DFT results

Sc4Mn4PbSi3 (scandium manganese lead silicide) (space group I4mm), opposite spins on successive (110) layers by rMS-RPBEl -> DOS near EF (about ±0.4 eV) 0.828 states/eV per atom, maximum local spin moment 1.683 μB
Ti2WMoS8 (titanium tungsten molybdenum sulfide) (space group Imm2) by rev-vdW-DF2 -> DOS near EF (about ±0.4 eV) 0.292 states/eV per atom
TiMo2SnS8 (titanium molybdenum tin sulfide) (space group P2/m), external pressure of 4 GPa by r2SCAN-L -> DOS near EF (about ±0.4 eV) 0.348 states/eV per atom
intermetallic MoMn3Pd12 (space group P4/mmm), external pressure of 6 GPa by DFT (PBEsol) -> DOS near EF (about ±0.4 eV) 0.862 states/eV per atom, spin polarization near the Fermi level 22.44 %, maximum local spin moment 3.736 μB
Mn4P3 (manganese phosphide) (space group C2/m) by r2SCAN meta-GGA -> DOS near EF (about ±0.4 eV) 0.524 states/eV per atom, spin polarization near the Fermi level -18.32 %, maximum local spin moment 3.300 μB
Zr8Cu2FeNi (space group P422) by DFT (PBEsol) -> DOS near EF (about ±0.4 eV) 1.213 states/eV per atom
GeSn3S6Te2 (space group P3m1), +1.12% shear strain between [11-20] and [1-100] by vdW-DF-cx (remark: doubtful: the average over energy may be far from the value at the Fermi level itself, and can even change the other way) -> DOS near EF (about ±0.4 eV) 0.267 states/eV per atom
Co10NiPtAl4 (space group Imm2), -4.5% uniaxial strain along [100], other dimensions held by SOGGA -> DOS near EF (about ±0.4 eV) 1.175 states/eV per atom, spin polarization near the Fermi level -57.44 %, maximum local spin moment 1.339 μB
tungsten diarsenide (space group Pa-3) by DFT (PBEsol) -> DOS near EF (about ±0.4 eV) 1.274 states/eV per atom, energy difference ΔE with respect to the C2/m phase 698.8 meV/atom
C10H6Br2AgI4N2 (space group P-1), external pressure of 2 GPa by DFT-LDA (remark: doubtful: the average over energy may be far from the value at the Fermi level itself, and can even change the other way) -> DOS near EF (about ±0.4 eV) 0.120 states/eV per atom
Sc6TeSe4 (space group C2/m) by DFT-LDA -> DOS near EF (about ±0.4 eV) 0.698 states/eV per atom
intermetallic UIr (space group P21/c), +3% uniaxial deformation along [010] by optPBE-vdW -> DOS near EF (about ±0.4 eV) 2.447 states/eV per atom, spin polarization near the Fermi level 46.56 %, maximum local spin moment 1.452 μB [observed: unstrained UIr (P21/c): ordered moment = 0.6 μB (for U)]
In5BP4Sb2 (space group Cm) by r2SCAN meta-GGA -> DOS near EF (about ±0.4 eV) 0.079 states/eV per atom
intermetallic Au7AgCuSn3 (space group Imm2), -2.4% uniaxial deformation along [010] by HISS -> DOS near EF (about ±0.4 eV) 0.263 states/eV per atom
intermetallic SrCaAgMg (space group Cm) by HSE06 hybrid DFT -> DOS near EF (about ±0.4 eV) 0.622 states/eV per atom
intermetallic Fe2Co2Al7 (space group C2/m) by rSCAN -> DOS near EF (about ±0.4 eV) 0.379 states/eV per atom, spin polarization near the Fermi level -30.84 %, maximum local spin moment 1.998 μB
TaSn2Pt2Se10 (tantalum tin platinum selenide) (space group P-3m1), uniaxial ε_[1-100] = +1.6%, ε⊥ = 0 by SCAN+rVV10 -> DOS near EF (about ±0.4 eV) 0.201 states/eV per atom
Sn4Zn2S3Se3 (space group C2/m), external pressure of 6 GPa by SOGGA -> DOS near EF (about ±0.4 eV) 0.197 states/eV per atom
TiHf2VO8 (titanium hafnium vanadium oxide) (space group C222), with the lattice vectors of TiHf2NbO8 by DFT (PBEsol) -> DOS near EF (about ±0.4 eV) 0.296 states/eV per atom, spin polarization near the Fermi level 92.62 %, maximum local spin moment 0.834 μB
Ni2Ge (space group Pnma) by DFT (PBEsol) -> DOS near EF (about ±0.4 eV) 0.468 states/eV per atom
TaNb2MoS8 (space group Pmm2), +1% uniaxial strain along [100] by DFT-LDA -> DOS near EF (about ±0.4 eV) 0.594 states/eV per atom
WHfS2Te2 (space group P-3m1), at 3 GPa by HSE06+D3(BJ) -> DOS near EF (about ±0.4 eV) 0.348 states/eV per atom
Zn2In2GaGe (space group P-1), P-1 order with 67% unlike pairs by DFT-LDA -> DOS near EF (about ±0.4 eV) 0.362 states/eV per atom
NbWSe2Te2 (space group P3m1), +1% isotropic strain within the (0001) plane by rev-vdW-DF2 (remark: doubtful: the average over energy may be far from the value at the Fermi level itself, and can even change the other way) -> DOS near EF (about ±0.4 eV) 0.478 states/eV per atom
intermetallic NbPt6Zn (space group P4/mmm) by r2SCAN meta-GGA -> DOS near EF (about ±0.4 eV) 0.475 states/eV per atom
triuranium octoxide (space group Cmmm), Cmmm starting structure by OFR2 (remark: doubtful) -> DOS near EF (about ±0.4 eV) 0.438 states/eV per atom, spin polarization near the Fermi level 88.82 %
TiNbAl6 (space group Cmme) by LAK -> DOS near EF (about ±0.4 eV) 0.279 states/eV per atom
Cu2Ga2S5 (copper gallium sulfide) (space group P63/mmc) by mBEEF -> DOS near EF (about ±0.4 eV) 0.460 states/eV per atom
Ti2Co8Zn3InGa2 (space group I4/mmm), with the lattice vectors of Ti2Rh8Zn3InGa2 by r2SCAN+rVV10 -> DOS near EF (about ±0.4 eV) 0.579 states/eV per atom
Li2Sn3SiTe6 (space group C2/m) by r2SCAN meta-GGA -> DOS near EF (about ±0.4 eV) 0.347 states/eV per atom
Sc3Sb2Te (space group C2/c) by optB88-vdW -> DOS near EF (about ±0.4 eV) 0.482 states/eV per atom
Ta2Cr2AlC3 (tantalum chromium aluminum carbide) (space group P63/mmc), -1% isotropic strain within the (0001) plane by DFT (PBEsol) -> DOS near EF (about ±0.4 eV) 0.518 states/eV per atom, spin polarization near the Fermi level 4.56 %, maximum local spin moment 0.560 μB, total energy per atom referenced to zero strain 3.299 meV/atom, mean in-plane stress σ∥ (positive = tensile) -5.076 GPa